DFT results

DFT (PBEsol) gives HfAuNiCu (Pmmm) a bulk modulus of 164 GPa. DFT (PBEsol) gives KCuH2 (C2/m) (uniaxial [001] strain of +1%) a lowest optical phonon at the zone centre (negative if imaginary) of 63.71 cm⁻¹, a mean electronic relative permittivity of 4.587 and a long-wavelength refractive index (mean over directions) of 2.142. DFT (PBEsol) gives Sc3In2GaN6 (P3m1) (remark: doubtful) a mean electronic relative permittivity of 6.887 and a long-wavelength refractive index (mean over directions) of 2.624. PET-MAD-S 1.6 (machine-learned potential) gives LaRhPoO6 (P312) a lowest optical phonon at the zone centre (negative if imaginary) of 104.8 cm⁻¹. WC gives Co2NiZnN (P4/mmm) a net magnetic moment of 0.37 μB per atom. DFT (r2SCAN) gives AlScO3 (P21/m) a mean electron effective mass of 2.89 electron masses. HSEsol gives InP a volume of 25.0 Å³ per atom. In experiments on it, the volume is 25.27 Å³/atom (diffraction). HISS gives Zn2Sn2AsSb3 (C2) a mean electron effective mass of 0.05 electron masses.